Calculated properties

| Compound | Symmetry | System | Method | Remark | Result | experiment |
|---|---|---|---|---|---|---|
| SnGeSe2 | #123 | - | r2SCAN | - | D_calc 5.841 g/cm3; average nearest-neighbor distance 2.916 Å; lattice parameter a 4.126 Å; cell parameter along the c axis 5.833 Å; average nearest-neighbor distance at the 6-coordinate Se site 2.917 Å | - |
| YScO3 | #194 | - | PBEsol | - | V/N 13 Å³ per atom | - |
| TaMoGe2Si2 | Amm2 | - | PBE | - | V/N 15 Å³ per atom | - |
| In3GaSbAs3 | #6 | -2.25% biaxial strain in the (001) plane | WC | - | V/N 27 Å³ per atom | - |
| La2Ti2O7 | Cmc21 | +3% shear strain between [001] and [100] | PBE | - | average nearest-neighbor distance 1.976 Å; shortest O–neighbor distance in the first coordination shell 1.777 Å; maximum first-shell bond length around oxygen 2.025 Å | - |
| SnHgSTe | #25 | - | LDA | - | bulk modulus K 39 GPa | - |
| Mn3TeO6 | #148 | - | PBE | not the ground state | largest local magnetic moment (spin contribution) 4.460 μB | - |
| Cs2PbSnI6 | #83 | - | PBE | - | theoretical direct gap Eg,dir 0.560 eV | Cs2PbSnI6 (alloy, Pnma): band gap = 1.35 eV (film, optical absorption onset) |
| TaWMo2 | P2/m | -2% biaxial strain in the (001) plane | r2SCAN | - | maximum first-shell bond length around molybdenum 2.834 Å; perpendicular strain ε⊥ along the (001) normal 2.006 % | - |
| Co2GaAl | P4/mmm | +2% biaxial strain in the (110) plane | AM05 | - | softest optical mode frequency at q = 0 (negative if unstable) 163.7 1/cm | - |
| corundum V2O3 | #167 | +2.4% uniaxial strain along [0001] | PBEsol | - | largest local magnetic moment (spin contribution) 0.797 μB; strain energy 4.733 meV per atom; uniaxial tensile stress (negative in compression) 6.858 GPa | unstrained V2O3 (R-3c): ordered moment = 1.2 μB (for V) |
| InGa3PAs3 | #6 | - | SevenNet-l3i5 (machine-learned potential) | - | V/N 24 Å³ per atom | - |